Simulation summary

Compound	Space group	System	experiment	Method	Remark	Top optical phonon [cm⁻¹]
ZrS₂ (zirconium disulfide)	R3̄m, no. 166	-	ZrS2 (P-3m1): highest zone-centre phonon = 335 cm⁻¹ (Raman at room temperature)	rev-vdW-DF2	without LO-TO splitting	315
Na₂SiS₃	Cmc2₁, no. 36	-	-	DFT (PBEsol)	without LO-TO splitting	570
Au5Pd	R32	-	-	DFT (r2SCAN)	without LO-TO splitting	148
MgAgAl₄	C2/m, no. 12	-	-	hybrid DFT (HSE06)	without LO-TO splitting	316
ScAgAu	I4mm, no. 107	-	-	DFT (PBEsol)	without LO-TO splitting	224
PbCdBr₂I₂	C2/m, no. 12	strained +2.25% in shear between [010] and [001]	-	rVV10	without LO-TO splitting	129
W₃S₂Se₄	P3m1, no. 156	-	-	rVV10	without LO-TO splitting	346
C6N4	P21/c	-	-	HSE06+D3(BJ)	without LO-TO splitting	2390
Sn₂GeSi₅	Cmm2, no. 35	-	-	PET-OMAD-S (machine-learned potential)	without LO-TO splitting	451
WSnS₂Se₂	P6̄m2, no. 187	-	-	rVV10	without LO-TO splitting	390
TiCu3	Pmmn	-1% uniaxial strain along [010]	-	DFT (PBEsol)	without LO-TO splitting	279
scheelite-type hafnium germanate	-	(001) in-plane biaxial strain of +2.4%, no out-of-plane cell relaxation	-	DFT (PBEsol)	without LO-TO splitting	717
RbBaAgVSe₄	I4̄, no. 82	-	-	DFT (PBEsol)	without LO-TO splitting	324
LiCaN	P42/mmc	-	-	PET-OMat-S (machine-learned potential)	without LO-TO splitting	735
KCu3O2	P-3m1	-	-	DFT (r2SCAN)	without LO-TO splitting	642
TiPd7	Fm-3m	-	-	GFN1-xTB (tight binding)	without LO-TO splitting	211